We ran r²SCAN on AuAgKFrTe2 in P3m1, No. 156 and found that its volume per atom is 35.0 Å3/atom.
When MnAgK2Br6 in C2/m, No. 12 (antiferromagnetic order between adjacent (110) planes) is calculated with r²SCAN, the maximum local spin moment is 4.050 μ_B and the total energy relative to the ferromagnetically initialized calculation is 61.87 meV per Mn atom.
When GaIn3PdSr in Cm, No. 8 (-0.5% [010] uniaxial strain) is calculated with HSE06, the volume per atom is 23.5 Å3/atom.
When Sc2Te3 (scandium(III) telluride) in Fddd, No. 70 (under an applied pressure of 2 GPa) is calculated with HSE06, the longest center-to-vertex distance in the Sc coordination polyhedron is 2.908 Å and the relative change in volume ΔV/V0 is -4.744 %.
When NiZr2S4 in Cm, No. 8 (-3% [010] uniaxial strain) is calculated with PBEsol+DMFT, the largest persistent d-electron local moment in the paramagnet is 0.021 μ_B and the maximum instantaneous local moment of a d shell is 1.006 μ_B.
When Pt12Ni3CuNb8 in R-3m, No. 166 is calculated with BEEF-vdW, the heat of formation is -0.28 eV per atom.
We ran r2SCAN-L on Al3Ru2 in I4/mmm, No. 139 (+0.75% [100] uniaxial strain) (remark: doubtful: the average over energy may be far from the value at the Fermi level itself, and can even change the other way) and found that its density of states within about 0.2 eV of the Fermi energy is 0.250 states/eV per atom.
When ScCr4C4 in I4/m (on the lattice of YCr4C4) is calculated with r²SCAN, the calculated bandgap energy is 0.00 eV.
When Ba4Co4SiGe3 in I4mm (+1% biaxial strain in the (001) plane, other dimensions held) is calculated with r²SCAN, the mean distance to the closest neighbouring atom is 2.632 Å, the shortest Ge–X distance (X in the first shell) is 2.339 Å and the longest center-to-vertex distance in the Ge coordination polyhedron is 2.341 Å.
When RhMoSr2O6 in R-3, No. 148 is calculated with optB88-vdW, the density of states within about 0.2 eV of the Fermi energy is 0.379 states/eV per atom.
We ran r2SCAN+D3(BJ) on PtSn2S6 in C2/m, No. 12 (under an applied pressure of 6 GPa) and found that its me* is 0.40 m_e.
When NbSTe in Cm, No. 8 is calculated with rVV10 (remark: doubtful: the average over energy may be far from the value at the Fermi level itself, and can even change the other way), the density of states within about 0.4 eV of the Fermi energy is 0.731 states/eV per atom.
When Sc4ZrFe5 in P4/mmm (at 6 GPa) is calculated with PET-OMat-S (machine-learned potential), the K0 is 157 GPa.
We ran vdW-DF3-opt2 on C2HgN2Se2 in P21/c, No. 14 and found that its heat of formation is 0.40 eV per atom.
We ran PBEsol on Fe14AlSn in Cmmm (+2% biaxial strain in the (010) plane, other dimensions held) and found that its density of states within about 0.4 eV of the Fermi energy is 0.926 states/eV per atom, its spin polarization P close to the Fermi level is -9.06 %, its maximum local spin moment is 2.436 μ_B, its E_strained − E_unstrained is 10.97 meV/atom and its mean in-plane stress σ∥ (positive = tensile) is 7.585 GPa.
We ran PBEsol on Li3CeSb2 in P-3m1 (+2.4% shear strain between [11-20] and [1-100]) and found that its maximum local spin moment is 0.876 μ_B, its E_strained − E_unstrained is 1.574 meV/atom and its stress in shear is 0.973 GPa.
When LuBaTe2Cl in P4/mmm, No. 123 is calculated with r²SCAN, the K0 is 43 GPa.
We ran r2SCAN+SOC on Sn3La4 in R-3, No. 148 and found that its density of states within about 0.4 eV of the Fermi energy is 0.543 states/eV per atom.
When AuNiAg2 in P4/mmm, No. 123 (under an applied pressure of 6 GPa) is calculated with MVS, the mean Fermi velocity ⟨vF⟩ is 5.196 10⁵ m/s.
When SnAu3 in Pmmn, No. 59 is calculated with PBEsol, the heat of formation is -0.08 eV per atom.
We ran PBEsol on Mn3Se4 in Fd-3m (remark: not the ground state; without LO-TO splitting) and found that its highest phonon wavenumber at q = 0 (without LO–TO splitting) is 285 cm^-1.
When TiZrHfSe6 in Cm, No. 8 is calculated with rev-vdW-DF2, the density of states within about 0.2 eV of the Fermi energy is 0.182 states/eV per atom.
We ran r2SCAN+D3(BJ) on C2N4O4S3 in C2/c (at 4.5 GPa) and found that its longest center-to-vertex distance in the S coordination polyhedron is 1.707 Å and its relative change in volume ΔV/V0 is -16.63 %.
When InRuO4 in P21/c, No. 14 is calculated with r²SCAN, the cell parameter a is 5.685 Å, the b lattice parameter is 4.758 Å, the c is 5.603 Å, the mass per unit volume is 6.551 g cm⁻³, the mean distance to the closest neighbouring atom is 1.964 Å and the conventional unit-cell parameter β is 110.6 °.
When Li6FeO4 in P1 is calculated with PBE+U, the volume per atom is 9.7 Å3/atom.
We ran rev-vdW-DF2 on ZrHf4S9Te in P3m1, No. 156 ((0001)-plane biaxial strain: -1%) and found that its calculated bandgap energy is 0.00 eV.
We ran PBEsol on ZnSnHg3Te5 in R3m, No. 160 (remark: doubtful) and found that its density of states within about 0.2 eV of the Fermi energy is 0.311 states/eV per atom.
When CdPbSeTe in P3m1, No. 156 is calculated with PBEsol, the hole effective mass (harmonic mean over directions) is 0.369 m_e.
We ran HSE06 on AlIn4P3SbAs in Cm, No. 8 (67% unlike-species pairs, P1 ordering) and found that its energy relative to the Cm ordering is 3.517 meV/atom.
When Fe3Pb4 in C2/m (on the lattice of Fe3Sn4) is calculated with PBEsol, the calculated bandgap energy is 0.00 eV.
When purple plague (AuAl2) in Fm-3m (-2% uniaxial strain along [110]) is calculated with TM, the volume per atom is 17.8 Å3/atom. Experiment gives unstrained AuAl2 (Fm-3m) a volume of 18.00 Å³/atom (diffraction).
When L12 Ir3Ti in Pm-3m, No. 221 (under an applied pressure of 6 GPa) is calculated with MS-B86bl, the volume per atom is 13.9 Å3/atom. In experiments on Ir3Ti (Pm-3m) at ambient pressure, the volume is 14.21 Å³/atom (diffraction).